First-principles data

## TiPt2S3Se3 (space group P3m1, #156), on the lattice of HfPt2S3Se3
SCAN+rVV10 results
remark: doubtful: the gap is so narrow that the bands may be crossed or inverted
computed band gap: 0.08 eV

## In3AlNSb3 (space group P3m1, #156), on the lattice of In3AlNAs3
HSE06 results
computed band gap: 0.00 eV

## Al3Cu4 (space group I4/mmm, #139)
r²SCAN results
computed band gap: 0.00 eV
lab value: Al3Cu4 (monoclinic): band gap 0 eV (metallic, no gap)

## TiPt3Zn2 (space group P4/mmm, #123)
PBEsol results
computed band gap: 0.00 eV

## Al4W5 (space group I4/mmm, #139)
HISS results
computed band gap: 0.00 eV

## Ta2MoSe4Te2 (space group P3m1), +4.5% biaxial strain in the (0001) plane, other dimensions held
HSE06 results
computed band gap: 0.00 eV

## TaFe3 (space group Fm-3m, #225)
r²SCAN results
computed band gap: 0.00 eV

## CoCu5 (space group P2/m, #10), on the lattice of AlCu5
PBEsol results
computed band gap: 0.00 eV

## 2H-niobium(IV) selenide, +1.5% uniaxial strain along [1-100]
HSE06+D3(BJ) results
computed band gap: 0.00 eV
lab value: unstrained NbSe2 (P63/mmc): band gap 0 eV (a metal, no gap)

## Nb5CrMn4 (space group P4/mmm, #123), -4.5% biaxial strain in the (001) plane, other dimensions held
PBEsol results
computed band gap: 0.00 eV

## wadsleyite (dimagnesium silicate) (space group Imma, #74), at 5 GPa
r²SCANh results
computed band gap: 6.68 eV
lab value: Mg2SiO4 (forsterite, Pnma) at ambient pressure: band gap 8.8 eV

## MnO4 (space group P2/m, #10), spins alternating (010) planes
HSE06+D3(BJ) results
computed band gap: 0.00 eV

## LaAuCdAs2 (space group P3m1, #156)
LDA results
computed band gap: 0.00 eV

## C22H12N2O2S (space group P-1, #2), at 0.5 GPa
rVV10 results
computed band gap: 0.87 eV

## AgCuZnSiTe4 (space group I-4, #82)
CAM-B3LYP results
computed band gap: 3.36 eV

## wurtzite-derived Zn2PN3, +2% biaxial strain in the (001) plane, other dimensions held
DSH results
computed band gap: 4.28 eV
lab value: unstrained Zn2PN3 (Cmc21): band gap 4.2 eV (powder, N K-edge X-ray emission and absorption spectroscopy)

## Ti2VNi3 (space group R-3m)
HSE06 results
computed band gap: 0.00 eV

## Pt4GeTe5 (space group R-3m, #166)
PBEsol results
computed band gap: 0.00 eV

## Hf3NbRu3Co (space group Amm2, #38)
PBEsol+DMFT results
computed band gap: 0.00 eV

## Ga4Al4Te3SeS4 (space group P3m1, #156), -3% uniaxial strain along [11-20]
HSE06+D3 results
computed band gap: 1.34 eV

## UCuAs2 (space group P4/nmm, #129), +0.5% biaxial strain in the (001) plane
PBEsol results
computed band gap: 0.00 eV

## Ga3AlPAs3 (space group Pmm2, #25), +3% uniaxial strain along [100]
PBEsol results
computed band gap: 0.85 eV

## AuCuS (space group Cmcm)
r²SCAN results
remark: doubtful: the gap is so narrow that the bands may be crossed or inverted
computed band gap: 0.10 eV

## CsRbSn2O3 (space group R-3m)
HSE06 results
computed band gap: 1.85 eV

## CdSnGeO5 (space group C2/c, #15)
LAK results
computed band gap: 2.50 eV

## keatite (silicon(IV) oxide), -0.75% uniaxial strain along [001]
PBEsol results
computed band gap: 5.62 eV
lab value: unstrained SiO2 (phase not stated): band gap 9.0 eV (300 K)

## Li3BiO4 (space group I-43m)
HSE06 results
computed band gap: 2.92 eV

## anti-K2NiF4-type Ca4As2O
HSE06 results
computed band gap: 1.98 eV

## ordered Sc0.25Ga0.75N (space group P-43m, #215)
r²SCAN0 results
computed band gap: 4.65 eV

## Cs2FeBrF6 (space group I4/mmm, #139), +2.4% uniaxial strain along [110], other dimensions held
HSE06 results
computed band gap: 3.24 eV

## NbRu4Al (space group F-43m, #216)
HSE06 results
computed band gap: 0.00 eV

## C8H10 (space group Pbca, #61), -4.5% biaxial strain in the (100) plane, other dimensions held
HSEsol results
computed band gap: 6.75 eV